Computed values

* In₂BP₂As (P3m1): r2SCAN calculated band-gap energy 0.0 eV
* Hg₂Cd₃S₃Se₂ (R3m), biaxially strained by -0.5% in the (0001) plane: HSE06+D3(BJ) calculated band-gap energy 0.6 eV
* w-BN, biaxially strained by +0.75% in the (0001) plane: GFN1-xTB (tight binding) calculated band-gap energy 9.5 eV [measured: unstrained BN (hexagonal, P63/mmc): band gap 5.97 eV (single crystal)]
* ZrSiO₄ (Cmmm), at 6 GPa: PW91 calculated band-gap energy 1.4 eV [measured: ZrSiO4 (I41/amd) at ambient pressure: band gap 7.1 eV (estimate from synchrotron-excited luminescence spectra)]